Computed values

wurtzite SiGe [No. 186], (10-10) slab, 13.6-Å-thick slab passivated with hydrogen by HSE06@PBE => computed electronic band gap 1.34 eV [expt.: Si0.5Ge0.5 (alloy, amorphous): optical gap 1.45 eV (film, hydrogenated a-Si,Ge:H, about 50 at.% Ge, glow discharge, Tauc plot)]
SnGeSb2Te5 [Cm], (010) surface, 6.2 Å film by DFT (LDA) => computed electronic band gap 0.85 eV
Cs<sub>3</sub>Rb<sub>3</sub>Cl<sub>3</sub>IBr<sub>2</sub> [No. 35], (100) slab, slab thickness = 8.7 Å by DFT (PBE) => computed electronic band gap 4.06 eV
Nb (columbium), (110) slab, slab thickness = 9.3 Å by WC => computed electronic band gap 0.00 eV [expt.: bulk Nb (Im-3m): band gap 0 eV (a metal, no gap)]
Ga<sub>5</sub>AlN<sub>6</sub> [No. 157], (10-10) slab, slab thickness = 9.6 Å by HSE06@PBE => computed electronic band gap 3.15 eV
VNbO5 [Pmc21] by hybrid DFT (HSE06) => computed electronic band gap 2.67 eV
Al<sub>2</sub>Se<sub>3</sub> (dialuminum triselenide) [No. 9], (010) slab, slab thickness = 6.7 Å by DFT (r2SCAN) => computed electronic band gap 2.56 eV [expt.: bulk Al2Se3 (Cc): band gap 3.1 eV]
InGaN<sub>2</sub> [No. 115] by mBJ => computed electronic band gap 1.27 eV [expt.: In0.5Ga0.5N (alloy, wurtzite, P63mc): band gap 1.75 eV (film, 295 K, optical absorption)]
NaLiGe<sub>2</sub>Ta<sub>2</sub>O<sub>10</sub> [No. 5] by DFT (r2SCAN) => computed electronic band gap 3.97 eV
Ga<sub>3</sub>Al<sub>2</sub>P<sub>4</sub>As [No. 160], (11-20) slab, slab thickness = 7.9 Å by BLYP => computed electronic band gap 1.41 eV
GaBAl<sub>2</sub>N<sub>4</sub> [No. 6] by HSE06@PBE => computed electronic band gap 5.09 eV
hexagonal-diamond germanium, (11-20) slab, 6.0-Å-thick slab passivated with hydrogen by hybrid DFT (HSE06) => computed electronic band gap 2.66 eV
hexagonal cadmium(II) telluride [No. 186], (10-10) slab, slab thickness = 15.9 Å by r²SCAN+D4 => computed electronic band gap 1.65 eV [expt.: CdTe (P63mc): band gap 1.47 eV (film, UV-Vis absorption)]
WP<sub>2</sub> (tungsten diphosphide) [No. 36], (010) slab, slab thickness = 22.4 Å by RPBE => computed electronic band gap 0.00 eV [expt.: bulk WP2 (Cmc21): band gap 0 eV (a metal, no gap)]
rock-salt rubidium bromide [No. 225], (110) slab, slab thickness = 14.9 Å by PBE0@PBE => computed electronic band gap 5.62 eV [expt.: bulk RbBr (Fm-3m): band gap 7.7 eV (single crystal)]
V3B2 [P4/mbm], (100) surface, 5.7 Å film by DFT (PBEsol) => computed electronic band gap 0.00 eV [expt.: bulk V3B2 (P4/mbm): band gap 0 eV (metallic, no gap)]